{"compound": "Cs2 Hg1 Te1", "space_group": "Fm-3m", "method": "DSH", "theoretical band gap Eg [eV]": 2.78}
{"compound": "1T-SiTe2", "method": "r2SCAN", "DOS within ~0.2 eV of EF [states/eV per atom]": 0.396, "Fermi velocity averaged over the Fermi surface [10⁵ m/s]": 5.185}
{"compound": "Cu4 Hf1 Zn1", "space_group": "F-43m", "method": "PBEsol", "DOS within ~0.2 eV of EF [states/eV per atom]": 0.196, "G_VRH [GPa]": 71.46, "Hill Young's modulus EH [GPa]": 186.1, "second-order elastic constant C11 [GPa]": 228.1, "second-order elastic constant C12 [GPa]": 121.0, "second-order elastic constant C44 [GPa]": 86.68}
{"compound": "Ag1 Ba4", "space_group": "Pm-3m", "method": "r2SCAN+D3(BJ)-ATM", "volume per atom [Å³ per atom]": 58.0}
{"compound": "In1 O2 Y1", "space_group": "P6_3/mmc", "method": "HSE06", "DOS within ~0.2 eV of EF [states/eV per atom]": 0.125}
{"compound": "Cd5 Mg2 S1 Te6", "space_group": "R3m", "method": "r2SCAN", "density [g cm⁻³]": 5.025, "mean NN distance [Å]": 2.747, "length of lattice vector a [Å]": 4.553, "c-axis lattice parameter [Å]": 77.78, "average distance from the Cd site to its 4 nearest neighbors [Å]": 2.803}
{"compound": "I6 Mn1 Sr2", "space_group": "P-31m", "method": "HISS", "theoretical band gap Eg [eV]": 4.56}
{"compound": "Se1 Sn1 Te3 Zn2", "space_group": "Cm", "method": "PET-MAD-S 1.6 (machine-learned potential)", "K0 [GPa]": 36}
{"compound": "O2 Se1", "space_group": "P4_2/mbc", "system": "-2% biaxial strain parallel to (001)", "method": "HSE06+D3(BJ)", "volume per atom [Å³ per atom]": 13.8, "measured": "unstrained O2 Se1 (P42/mbc): volume 14.75 Å³/atom (286 K, diffraction)"}
{"compound": "C1 N3 Nb1 Ti3", "space_group": "P4/mmm", "system": "in the Ti3HfCN3 lattice", "method": "r2SCAN", "theoretical band gap Eg [eV]": 0.00}
{"compound": "gamma-MoC", "space_group": "P-6m2", "system": "+1% biaxial strain parallel to (10-10)", "method": "PBEsol", "volume per atom [Å³ per atom]": 10.3}
{"compound": "ScZr4", "space_group": "I4/m", "method": "PBEsol", "ΔEf [eV per atom]": 0.02}